First-principles data

Q: What does PBEsol give for Al<sub>3</sub>As<sub>2</sub>GaP<sub>2</sub> in Pmm2, orthorhombic (at 6 gigapascals)?
A: The atomic volume is 20.2 Å3/atom.

Task: estimate the r²SCAN+rVV10 result for Br<sub>3</sub>ClOTlV in P1, triclinic.
Answer: atomic volume 24.6 Å3/atom

Q: What does PET-OMat-S (machine-learned potential) give for O<sub>4</sub>SnTi in Cmmm, orthorhombic?
A: The atomic volume is 11.7 Å3/atom.

Task: estimate the r²SCAN+SOC result for IrPdAl4 in C2/m.
Answer: mean density of states in a window of roughly ±0.2 eV centred on E<sub>F</sub> 0.212 states/eV per atom

Task: estimate the LDA result for GaInSSe in P3m1, trigonal (+1.5% (0001) biaxial strain, out-of-plane dimension fixed).
Answer: calculated electronic band gap 0.28 eV

Q: What does HISS give for MoCdInF6 in P312?
A: The net magnetic moment μ is 0.33 Bohr magnetons per atom.

Task: estimate the optPBE-vdW result for CdMgO<sub>3</sub>Zn in Imm2, orthorhombic.
Answer: enthalpy of formation -1.87 eV per atom

Task: estimate the PET-OMat-S (machine-learned potential) result for Co4Al3GaGe4 in I4mm (remark: without LO-TO splitting).
Answer: highest phonon wavenumber at q = 0 (without LO–TO splitting) 347 1/cm

Task: estimate the PET-OMAD-S (machine-learned potential) result for BaPdZn<sub>2</sub> in R-3m, rhombohedral.
Answer: Voigt–Reuss–Hill shear modulus 17.44 GPa, Hill Young's modulus E<sub>H</sub> 46.86 GPa, elastic modulus C<sub>11</sub> 108.2 GPa, elastic modulus C<sub>12</sub> 58.15 GPa, elastic modulus C<sub>13</sub> 21.48 GPa and elastic modulus C<sub>33</sub> 63.31 GPa

Q: What does MACE-MPA-0+D3(BJ) (machine-learned potential) give for AgCl<sub>4</sub>Cu<sub>3</sub> in I-42m, tetragonal (under biaxial strain of +1.6% in the (001) plane)?
A: The strain energy per atom is 0.513 meV per atom and the mean in-plane stress σ<sub>∥</sub> (positive = tensile) is 0.249 GPa.

Task: estimate the GFN1-xTB (tight binding) result for 4H-SiC in P63mc (-3.6% biaxial strain in the (0001) plane, other dimensions held).
Answer: strain energy per atom 51.56 meV per atom and mean in-plane stress σ<sub>∥</sub> (positive = tensile) -21.86 GPa

Task: estimate the PBEsol result for Rb2Na2ZrS3Se in P1 (on the lattice of Cs2Na2ZrS3Se) (remark: without LO-TO splitting).
Answer: highest phonon wavenumber at q = 0 (without LO–TO splitting) 378 1/cm

Task: estimate the HSEsol result for BaCuPtZn in R3m, rhombohedral.
Answer: mean density of states in a window of roughly ±0.2 eV centred on E<sub>F</sub> 0.357 states/eV per atom

Q: What does HSE06 give for Ga<sub>3</sub>Ru<sub>2</sub> in I4/mmm, tetragonal?
A: The wavenumber of the lowest-lying optical phonon at the Brillouin zone centre (negative if imaginary) is 113.0 1/cm.

Q: What does MEAM (force field) give for AlCo<sub>7</sub> in Fm-3m, cubic (under uniaxial strain of +0.75% in the [001] direction)?
A: The strain energy per atom is 0.237 meV per atom and the uniaxial tensile stress (negative in compression) is 0.861 GPa.

Q: What does PET-OMAD-S (machine-learned potential) give for Al<sub>2</sub>As<sub>3</sub>In<sub>5</sub>P<sub>4</sub> in R3m, rhombohedral (remark: without LO-TO splitting)?
A: The highest phonon wavenumber at q = 0 (without LO–TO splitting) is 425 1/cm.

Q: What does vdW-DF2 give for In<sub>2</sub>NTi<sub>6</sub> in P-3m1, trigonal?
A: The atomic volume is 17.3 Å3/atom.

Q: What does LDA give for C<sub>4</sub>Hf<sub>3</sub>Mo in Cmmm, orthorhombic?
A: The mean density of states in a window of roughly ±0.2 eV centred on E<sub>F</sub> is 0.359 states/eV per atom.

Q: What does PBEsol+D3 give for CdCu<sub>2</sub>GeS<sub>2</sub>Se<sub>2</sub> in P1, triclinic?
A: The enthalpy of mixing ΔH<sub>mix</sub> from the I-4 end members Cu<sub>2</sub>CdGeSe<sub>4</sub> and Cu<sub>2</sub>CdGeS<sub>4</sub> is 1.687 meV per atom.

Q: What does WC give for Se<sub>2</sub>TlY in P6<sub>3</sub>/mmc, hexagonal?
A: The harmonic average of the effective mass of holes over crystal directions is 0.267 m_e.

Task: estimate the SG4 result for Ta2Nb3Mn in R-3m.
Answer: mean density of states in a window of roughly ±0.2 eV centred on E<sub>F</sub> 0.540 states/eV per atom

Task: estimate the PBEsol result for stannous selenide in P2<sub>1</sub>/m, monoclinic (at 1.5 gigapascals).
Answer: atomic volume 27.6 Å3/atom
When SnSe (Fm-3m) at ambient pressure is measured, the volume is 27.27 Å³/atom (diffraction).

Task: estimate the MACE-MPA-0 (machine-learned potential) result for SrWS4 in I41/a.
Answer: atomic volume 26.4 Å3/atom

Task: estimate the PBEsol result for LiLa2RuO6 in P21/c (remark: not the ground state).
Answer: enthalpy of formation -2.56 eV per atom